Computed values

* Hf2Ni3Be14 (R3m): DFT-r2SCAN calculated bandgap energy 0.00 eV
* Ta5PdSi2 (I4/mcm, #140): DFT-r2SCAN volume 16.2 Å³/atom
* V2Si3O11 (R3m, #160): r²SCAN+U volume 18.5 Å³/atom
* CsSnS3 (P-1, #2): derived from the RPA on formation and cohesion (on PBEsol's orbitals) RPA-calculated energy of formation per atom of sulfur -1.45 eV
* Ca3Rh4Si4 (I-43m): DFT-r2SCAN total magnetic moment per atom 0.00 μB/atom
* LiCu(CN)2 (R-3m, #166): DFT-r2SCAN calculated direct gap Eg^dir 2.00 eV
* Li2YVN3 (C2/m, #12): r²SCAN+rVV10 volume 11.9 Å³/atom
* Cr7B10 (Cmmm, #65): DFT-r2SCAN maximum magnetic moment on an individual atom 1.69 μB, magnetization 0.02 T, magnitude of the spin polarization at the Fermi level 5 %, energetic preference for ferromagnetism over the lowest-lying alternative ordering -9 meV per magnetic atom
* scheelite-type KOsO4: DFT-r2SCAN volume 17.0 Å³/atom
* Co4As3S5 (R3, #146): DFT-r2SCAN volume 14.2 Å³/atom
* YBr3 (R-3, #148): HSE06+D3 formation energy from the elements -2.10 eV/atom; vs measured: formation enthalpy = -845.6 kJ/mol (298 K, solution calorimetry in 4 N HX)
* IrSeI (F-43m, #216): r²SCAN+D4 crystal density 8.21 g/cm3, E_hull (compound itself excluded from the hull) 43 meV atom⁻¹
* Ca2AlSbO6 (P21/c, #14): DFT-r2SCAN crystal density 4.90 g/cm3, E_hull (compound itself excluded from the hull) -12 meV atom⁻¹, E_coh 5.53 eV/atom
* Ti3MoC2Se2 (P21/m, #11): DFT-PBE shear modulus 100 GPa, Young's modulus E 249 GPa
* LiTa2MoH6 (C2/m, #12): DFT-r2SCAN crystal density 9.50 g/cm3, E_coh 3.80 eV/atom, Fermi-level density of states 0.25 per eV per atom
* La2Co2GeSi (P4mm): DFT-r2SCAN formation energy from the elements -0.61 eV/atom